Calculated properties

SnTi4C2Se (space group P-6m2, no. 187), P = 10 GPa | TM | DOS near E_F (about ±0.2 eV): 0.395 states/eV per atom
Ge2MnSe4 (space group C2/m, no. 12), magnetic ordering: UUD | r2SCAN+rVV10 (remark: doubtful) | energy difference ΔE with respect to the FM-initialised solution: 70.32 meV per Mn atom
PbSi6CGe6 (space group Cm, no. 8), ε_biax = +0.5% in the (001) plane | r²SCAN | E_strained − E_unstrained: 0.546 meV per atom | average in-plane stress (tensile positive): 0.922 GPa
MgCu3 (space group Pm-3m, no. 221), in the unit cell of Cu3Ag | r2SCAN-L (remark: doubtful) | avg. Fermi velocity v_F: 10.40 10⁵ m/s
C4H6N4O3S2 (space group P-1, no. 2) | r2SCAN+D3(BJ)-ATM | directionally averaged hole effective mass (harmonic mean): 6.214 m₀
IrAsO2F6 (space group Cmmm) | HSE06+D3 | calculated band gap: 2.17 eV
Mo3TaSe6Te2 (space group Cm, no. 8), -2% strain applied along the [100] axis | HISS | DOS near E_F (about ±0.4 eV): 0.249 states/eV per atom
Ir2USi2 (space group P4/nmm, no. 129) | PBEsol (remark: not the ground state) | reflectivity R(λ = 589 nm): 55.98 % | real refractive index (589 nm): 3.144 | k (589 nm): 3.376 | real refractive index (193 nm): 2.214 | k (193 nm): 2.032
Ga4Te2SeS (space group Pm, no. 6), -1% strain applied along the [010] axis | rev-vdW-DF2 | calculated band gap: 0.26 eV
Ag3Au8 (space group C2/m, no. 12), ε_biax = -3% in the (001) plane | EAM (force field) | cell volume per atom: 16.6 Å^3/atom
Cs2LiCrH6 (space group P-3m1), spins alternating (0001) planes | PBEsol | largest atomic spin magnetic moment: 2.860 Bohr magnetons | E − E(FM start): 0.27 meV per Cr atom
GaPtMg (space group P6_3/mmc, no. 194) | RPA@r2SCAN | formation enthalpy: -0.70 eV per atom
niobium(IV) sulfide (NbS2) (space group R-3m, no. 166), -3% strain applied along the [11-20] axis | r2SCAN+D3(BJ) | cell volume per atom: 19.5 Å^3/atom
CsNa2BiSe4 (space group I-42m) | vdW-DF-cx | electron band mass: 0.63 m₀
SiGe (space group P-6m2, no. 187), ε_biax = -1.5% in the (10-10) plane | HSE06 | cell volume per atom: 20.8 Å^3/atom
Sn4HfSe7Te3 (space group P3m1, no. 156) | r2SCAN+rVV10 | a-axis lattice constant: 3.890 Å | lattice parameter c: 32.13 Å | theoretical density: 6.266 g cm⁻³ | ⟨d_NN⟩: 2.762 Å
Cu9Ni (space group Cm, no. 8) | r²SCAN | a-axis lattice constant: 15.47 Å | b lattice parameter: 2.525 Å | lattice parameter c: 6.000 Å | theoretical density: 9.213 g cm⁻³ | ⟨d_NN⟩: 2.507 Å | β (conventional cell): 104.1 degrees
AlPd2Eu2 (space group Fdd2, no. 43) | PET-OMat-S (machine-learned potential) | softest optical mode frequency at q = 0 (negative if unstable): 59.60 cm^-1
Mg2Pb2SSe3 (space group P4mm, no. 99) | PBEsol | directionally averaged hole effective mass (harmonic mean): 0.330 m₀
Sn2TiSSe5 (space group P3m1, no. 156), in the unit cell of HfSn2SSe5 | SCAN | directionally averaged hole effective mass (harmonic mean): 0.922 m₀
TaNiGa (space group F-43m) | SevenNet-l3i5 (machine-learned potential) (remark: without LO-TO splitting) | highest Γ-point phonon frequency: 234 cm^-1
Al3Cr4Hf (space group P4/mmm, no. 123) | rVV10 | net magnetization: 1.19 μ_B/atom
NiK4O4 (space group C2/m, no. 12), non-spin-polarized | r²SCAN | cell volume per atom: 17.4 Å^3/atom
CoTiCl6 (space group R-3) | TASK (remark: doubtful) | electron band mass: 1.51 m₀
SnGe4Pb (space group P3m1, no. 156) | PBEsol | formation enthalpy: 0.14 eV per atom
C8H6N2O2S4 (space group P-1, no. 2), P = 3 GPa | PET-OMAD-S+D3(BJ) (machine-learned potential) | cell volume per atom: 9.9 Å^3/atom; vs measured: C8H6N2O2S4 (P-1) at ambient pressure: volume 12.81 Å³/atom (298 K, diffraction)
RhIrMoCo (space group Pmmm, no. 47) | r²SCAN | transverse wave speed c_T in a polycrystalline solid: 3.451 km s⁻¹ | Debye temperature from elastic constants: 482.3 K
C2H5O3Re (space group P2_1/c, no. 14) | PET-OMat-S+D3(BJ) (machine-learned potential) | cell volume per atom: 11.0 Å^3/atom; vs measured: volume 11.16 Å³/atom (150 K, diffraction)
Sn2Zn4SSe5 (space group Cm) | PET-MAD-S 1.6 (machine-learned potential) | cell volume per atom: 25.6 Å^3/atom
AgLa5Se8 (space group I-4, no. 82) | vdW-DF2 | directionally averaged hole effective mass (harmonic mean): 1.192 m₀
Ni4Fe3W (space group I4/mmm, no. 139) | EAM (force field) | cell volume per atom: 11.6 Å^3/atom
hafnium germanate (HfGeO4) (space group I4_1/a, no. 88), +2.25% shear, axes [110] and [001] | PBEsol | E_strained − E_unstrained: 1.275 meV per atom | shearing stress: 1.753 GPa